{"compound": "ZrScRu2Co4C2", "space_group": "I4/mmm, no. 139", "method": "r2SCAN+rVV10", "magnetic moment [μ_B/atom]": 0.27}
{"compound": "Fe7Pt", "space_group": "Im-3m, no. 229", "system": "keeping the Fe7Ni lattice", "method": "LDA", "magnetic moment [μ_B/atom]": 1.83}
{"compound": "Y2Fe2Ga", "space_group": "Immm, no. 71", "method": "r²SCAN", "magnetic moment [μ_B/atom]": 0.70}
{"compound": "CoPt", "space_group": "R-3m", "system": "on the lattice of RhPt", "method": "r²SCAN", "magnetic moment [μ_B/atom]": 1.14, "experiment": "unstrained CoPt (CuAu type, P4/mmm): saturation moment per atom 1 μB (0 K, ordered state)"}
{"compound": "RhCo7", "space_group": "Fm-3m, no. 225", "method": "GGA-PBEsol", "magnetic moment [μ_B/atom]": 1.53}
{"compound": "Ta3CrRu4", "space_group": "Im-3m, no. 229", "method": "r²SCAN", "magnetic moment [μ_B/atom]": 0.53}
{"compound": "ordered BaMnNiSb1.5As0.5", "space_group": "C2, no. 5", "method": "HSE06", "magnetic moment [μ_B/atom]": 1.00}
{"compound": "VPt", "space_group": "Pm-3m", "system": "on the lattice of VRu", "method": "rSCAN", "magnetic moment [μ_B/atom]": 1.21}
{"compound": "Hf2MnRu", "space_group": "Fm-3m, no. 225", "system": "keeping the Ta2MnRu lattice", "method": "HSE12", "magnetic moment [μ_B/atom]": 0.02}
{"compound": "Mg3NiO4", "space_group": "Pm-3m, no. 221", "method": "r2SCAN+rVV10", "magnetic moment [μ_B/atom]": 0.00}
{"compound": "spinel MgV2O4", "space_group": "Fd-3m, no. 227", "system": "-0.8% axial strain in the [001] direction", "method": "rev-vdW-DF2+U", "remark": "not the ground state", "magnetic moment [μ_B/atom]": 0.57}
{"compound": "Cs2MoCl4Br2", "space_group": "I4/mmm", "method": "HSE06", "magnetic moment [μ_B/atom]": 0.22}
{"compound": "RbCrF6", "space_group": "R-3", "method": "r2SCAN+SOC", "magnetic moment [μ_B/atom]": 0.12}
{"compound": "ScCoAgZn", "space_group": "Imm2, no. 44", "method": "GGA-PBEsol", "magnetic moment [μ_B/atom]": 0.13}
{"compound": "TiCrIr6", "space_group": "P4/mmm, no. 123", "method": "revTPSS", "magnetic moment [μ_B/atom]": 0.12}
{"compound": "stannite Ag2CoSnS4", "system": "biaxially strained by -1.6% in the (100) plane", "method": "r²SCAN", "magnetic moment [μ_B/atom]": 0.00}
{"compound": "VOsPt2", "space_group": "P4/mmm, no. 123", "method": "WC", "magnetic moment [μ_B/atom]": 0.07}
{"compound": "InGaAlVAs4", "space_group": "Pm, no. 6", "method": "r2SCAN+D3(BJ)", "magnetic moment [μ_B/atom]": 0.25}
{"compound": "CrAu2Pd", "space_group": "P4/mmm, no. 123", "method": "HSE12", "magnetic moment [μ_B/atom]": 1.14}
{"compound": "Ba2SrRuO6", "space_group": "I4/m, no. 87", "system": "(001)-plane biaxial strain: -1.5%, cell clamped out of plane", "method": "r²SCAN", "remark": "not the ground state", "magnetic moment [μ_B/atom]": 0.20}
{"compound": "LiMgPdSn-type VFeCoSi", "method": "LDA", "magnetic moment [μ_B/atom]": 0.46, "experiment": "VFeCoSi (alloy, Fm-3m): saturation moment per atom 0.525 μB (film, 10 K, saturation magnetisation)"}
{"compound": "HfV2S3Se3", "space_group": "P3m1, no. 156", "system": "keeping the HfSn2S3Se3 lattice", "method": "rVV10", "magnetic moment [μ_B/atom]": 0.26}
{"compound": "EuMg6In2", "space_group": "P4/mmm", "method": "PBEsol+U", "magnetic moment [μ_B/atom]": 0.79}
{"compound": "Ba2CoO3", "space_group": "Immm, no. 71", "method": "BEEF-vdW", "magnetic moment [μ_B/atom]": 0.26}
{"compound": "Ni5Al", "space_group": "Cmmm, no. 65", "system": "-4.5% axial strain in the [001] direction", "method": "HSE06", "magnetic moment [μ_B/atom]": 0.51}
{"compound": "TiMn2O6", "space_group": "P-31m, no. 162", "method": "DD-RSH-CAM", "remark": "not the ground state", "magnetic moment [μ_B/atom]": 0.67}
{"compound": "manganese(II) metasilicate (MnSiO3)", "space_group": "R-3, no. 148", "system": "biaxially strained by -0.8% in the (0001) plane", "method": "PBEsol+U", "magnetic moment [μ_B/atom]": 0.00}
{"compound": "D019 Mn3Ge", "system": "biaxially strained by +0.8% in the (0001) plane", "method": "GGA-PBEsol", "magnetic moment [μ_B/atom]": 1.11, "experiment": "unstrained Mn3Ge (D0_22, I4/mmm): saturation moment per atom 0.23 μB (298 K, composition Mn3.4Ge)"}
{"compound": "KTiF2Cl2", "space_group": "P4/mmm, no. 123", "method": "r2SCAN+SOC", "magnetic moment [μ_B/atom]": 0.17}
{"compound": "ZrPdNiGa", "space_group": "F-43m", "system": "on the lattice of ZrPdNiSn", "method": "HSE06", "magnetic moment [μ_B/atom]": 0.12}
{"compound": "Co2FeGa", "space_group": "P4/mmm, no. 123", "system": "keeping the Co2FeAl lattice", "method": "TM", "magnetic moment [μ_B/atom]": 1.24, "experiment": "unstrained Co2FeGa (Fm-3m): saturation moment per atom 1.292 μB"}
{"compound": "NaMnSb", "space_group": "P4/nmm, no. 129", "system": "-1% axial strain in the [100] direction", "method": "LDA", "magnetic moment [μ_B/atom]": 0.00}